{"formula": "galena (PbS)", "sg": "Fm-3m", "xc": "GGA-PBE", "G_Hill [GPa]": 30.31, "Hill-averaged Young's modulus [GPa]": 76.39, "second-order elastic constant C11 [GPa]": 125.5, "second-order elastic constant C12 [GPa]": 16.77, "second-order elastic constant C44 [GPa]": 20.06, "measured": "shear modulus 33 GPa (cubic, 293 K, polycrystal average from single-crystal data), Young's modulus 70.2 GPa (300 K, ultrasonic pulse-echo), C11 124 GPa, C12 29.8 GPa (cubic), C44 24.8 GPa (galena, single crystal, 298 K)"}
{"formula": "As2 Br2 Ga1 Ta1", "sg": "Pm", "case": "1 GPa", "xc": "PBE+D3(BJ)", "maximum first-shell bond length around tantalum [angstrom]": 2.934, "relative volume variation [%]": -2.792}
{"formula": "Nb5C6", "sg": "P63/mcm", "case": "on the lattice of Nb5N6", "xc": "GGA-PBEsol", "D(E) averaged from about 0.4 eV below to about 0.4 eV above E_F [states/eV per atom]": 0.394}
{"formula": "Ni4GeSi3", "sg": "R3", "case": "-0.5% biaxial strain in the (0001) plane", "xc": "r²SCAN", "mean atomic volume [Å³ per atom]": 11}
{"formula": "InGa3Se3S", "sg": "P3m1", "case": "+2% biaxial strain in the (0001) plane", "xc": "optB88-vdW", "remark": "doubtful: the gap is so narrow that the bands may be inverted", "direction-averaged hole mass m_h (harmonic mean) [m₀]": 0.160}
{"formula": "dicalcium ruthenate", "sg": "Cmce", "case": "-1% biaxial strain parallel to (001)", "xc": "r²SCAN", "D(E) averaged from about 0.4 eV below to about 0.4 eV above E_F [states/eV per atom]": 0.228, "DOS spin polarization near E_F [%]": -81.75, "max. atomic spin moment m_s [μ_B]": 1.452, "strain energy E_s [meV atom⁻¹]": 1.906, "direction-averaged in-plane stress σ_ip (positive for tension) [GPa]": -2.354, "measured": "Ca2RuO4 (Pbca): ordered moment 1.3 μB (for Ru, by neutron diffraction, on a powder)"}
{"formula": "tantalum disilicide", "sg": "Fddd", "xc": "DFT-LDA", "D(E) averaged from about 0.2 eV below to about 0.2 eV above E_F [states/eV per atom]": 0.299}
{"formula": "kesterite-type CZTS", "case": "sheared by +1.5% between the [001] and [110] axes", "xc": "PET-MAD-S 1.6+D3(BJ) (machine-learned potential)", "strain energy E_s [meV atom⁻¹]": 0.484, "shearing stress [GPa]": 0.587}
{"formula": "Al1 B7 P8", "sg": "P-6m2", "case": "4.5 GPa", "xc": "GFN1-xTB (tight binding)", "mean atomic volume [Å³ per atom]": 15}
{"formula": "velikite (Cu2HgSnS4)", "xc": "GGA-PBE", "mean atomic volume [Å³ per atom]": 22}
{"formula": "Hf2 S7 Se1 Zr2", "sg": "Cm", "xc": "PET-MAD-S 1.6 (machine-learned potential)", "lowest zone-centre optic mode frequency (negative when imaginary) [cm^-1]": 55.60}
{"formula": "Al1 La1 Nb1 O6 Pb1", "sg": "F-43m", "xc": "MACE-MPA-0 (machine-learned potential)", "v_L (polycrystal) [km/s]": 5.989, "polycrystalline shear wave velocity [km/s]": 2.799, "θ_D from the mean sound velocity [K]": 404.9}
{"formula": "Ge1 Sc2 Te4", "case": "2D sheet", "xc": "rev-vdW-DF2", "remark": "doubtful", "E_vac − E_F [eV]": 5.0}
{"formula": "Al1 Co1 Cu1", "sg": "F-43m", "xc": "MS2", "formation energy from the elements [eV atom⁻¹]": 0.3}
{"formula": "Ag2 Li1", "sg": "P-3m1", "xc": "r²SCAN", "formation energy from the elements [eV atom⁻¹]": -0.1}
{"formula": "Hf2SnSiO8", "sg": "I-4m2", "case": "+1% biaxial strain in the (001) plane", "xc": "PBE0", "computed VBM–CBM gap [eV]": 6.2}
{"formula": "yttrium scandate", "sg": "R-3c", "xc": "r²SCAN", "a-axis lattice constant [angstrom]": 5.647, "unit cell dimension c [angstrom]": 13.61, "crystallographic density D_x [g/cm3]": 4.822, "average nearest-neighbour interatomic distance [angstrom]": 2.106, "smallest first-neighbour distance of oxygen [angstrom]": 2.086, "maximum first-shell bond length around oxygen [angstrom]": 2.184, "measured": "YScO3 (perovskite, Pnma): density 4.931 g/cm³ (from unit-cell volume)"}
{"formula": "As1 I1 W1", "sg": "P-6m2", "xc": "DFT-LDA", "D(E) averaged from about 0.2 eV below to about 0.2 eV above E_F [states/eV per atom]": 0.737}
{"formula": "Ge1 Sn2 Te3", "sg": "P-3m1", "case": "+1.6% [1-100] uniaxial strain", "xc": "GGA-PBE", "mean transverse strain ε_trans [%]": -0.421}
{"formula": "GeSi7", "sg": "Cm", "case": "at 0.5 GPa", "xc": "HSE", "computed VBM–CBM gap [eV]": 1.1}
{"formula": "Co1 Ni1 O6 Y2", "sg": "P-6m2", "xc": "HSE", "remark": "not the ground state", "total magnetic moment per atom [Bohr magnetons per atom]": 0.3}
{"formula": "Al1 As8 Ga4 In3", "sg": "R3m", "xc": "DFT-LDA", "remark": "doubtful: the k-mesh, or the interpolation on it, may be too coarse", "Voigt-Reuss-Hill Poisson ratio ν_VRH": 0.284, "empirically estimated Vickers hardness [GPa]": 4.786, "v_L (polycrystal) [km/s]": 4.413, "polycrystalline shear wave velocity [km/s]": 2.422, "θ_D from the mean sound velocity [K]": 278.7}
{"formula": "Ge3 O8 Zr1", "sg": "C2/m", "xc": "GGA-PBEsol", "formation energy from the elements [eV atom⁻¹]": -2.1}
{"formula": "Co1 F6 Rh1 Tl1", "sg": "P42nm", "xc": "PBE+U", "formation energy from the elements [eV atom⁻¹]": -2.0}